r2SCAN+D3(BJ) gives Zr<sub>2</sub>SeTe<sub>2</sub>S [Cm] a mean atomic volume of 28.0 Å3/atom.
PBEsol gives Rb2Na4AsP [Pmm2] a mean atomic volume of 30.2 Å3/atom.
HISS gives Hf<sub>5</sub>NbB<sub>4</sub> [P4/m] a mean atomic volume of 14.3 Å3/atom.
PBEsol predicts that Ta3Nb4Co6 [R-3m] has a mean atomic volume of 13.8 Å3/atom.
HSE06 predicts that Ba<sub>5</sub>Se<sub>3</sub>STe [Imm2] has a mean atomic volume of 37.1 Å3/atom.
PET-OMat-S (machine-learned potential) gives Ba2Au5Sb2As [P-4m2] a mean atomic volume of 27.0 Å3/atom.
SevenNet-0 (machine-learned potential) gives FeCo<sub>3</sub>Sn<sub>4</sub> [Im-3m] a mean atomic volume of 15.4 Å3/atom.
MACE-MPA-0 (machine-learned potential) predicts that Cu<sub>2</sub>Pd<sub>5</sub> [C2/m] has a mean atomic volume of 14.6 Å3/atom.
HSE06 gives Sc<sub>4</sub>Ag<sub>2</sub>HgAl [C2/m] a mean atomic volume of 20.5 Å3/atom.
SevenNet-0+D3(BJ) (machine-learned potential) gives Y2GeCl2 [R-3m] a mean atomic volume of 24.8 Å3/atom.
r²SCAN gives Co<sub>2</sub>PtSi<sub>2</sub> [P4/mbm] a mean atomic volume of 11.6 Å3/atom.
HSE06 gives BaAgHgGa<sub>3</sub> [P6<sub>3</sub>/mmc] a mean atomic volume of 22.9 Å3/atom.
r²SCAN predicts that IrSn<sub>4</sub> [P4/nbm] has a mean atomic volume of 23.2 Å3/atom. In experiments on IrSn4 (I41/acd), the volume is 22.66 Å³/atom (diffraction).
PET-OMat-S (machine-learned potential) predicts that CaLa<sub>2</sub>AgAu<sub>5</sub> [Amm2] has a mean atomic volume of 24.4 Å3/atom.
PET-MAD-S 1.6+D3(BJ) (machine-learned potential) predicts that Mg<sub>2</sub>HgZnS<sub>4</sub> [P3m1] has a mean atomic volume of 22.4 Å3/atom.
PET-MAD-S 1.6 (machine-learned potential) gives AuCu<sub>2</sub>Sn<sub>3</sub> [P-3m1] a mean atomic volume of 20.0 Å3/atom.
WC predicts that Ca2MgS3 [Immm] has a mean atomic volume of 20.9 Å3/atom.
AM05 gives GaAl3P2As2 [Amm2] a mean atomic volume of 21.9 Å3/atom.
PET-OMat-S (machine-learned potential) predicts that Pb<sub>4</sub>S<sub>3</sub>Te [Fmmm] has a mean atomic volume of 29.1 Å3/atom.
r²SCAN predicts that Sc<sub>4</sub>CS<sub>3</sub> [Cmmm] has a mean atomic volume of 16.6 Å3/atom.
PBEsol gives ZrIrAlGa [Cmc2<sub>1</sub>] a mean atomic volume of 16.6 Å3/atom.
r2SCAN+D3(BJ) gives BiSb<sub>5</sub>Se<sub>9</sub> [P31m] a mean atomic volume of 27.9 Å3/atom.
PET-OMat-S (machine-learned potential) predicts that MoCrAs4 [Cm] has a mean atomic volume of 16.4 Å3/atom.
r²SCAN gives Ag<sub>2</sub>CdSiS<sub>2</sub>Se<sub>2</sub> [P1] a mean atomic volume of 23.8 Å3/atom.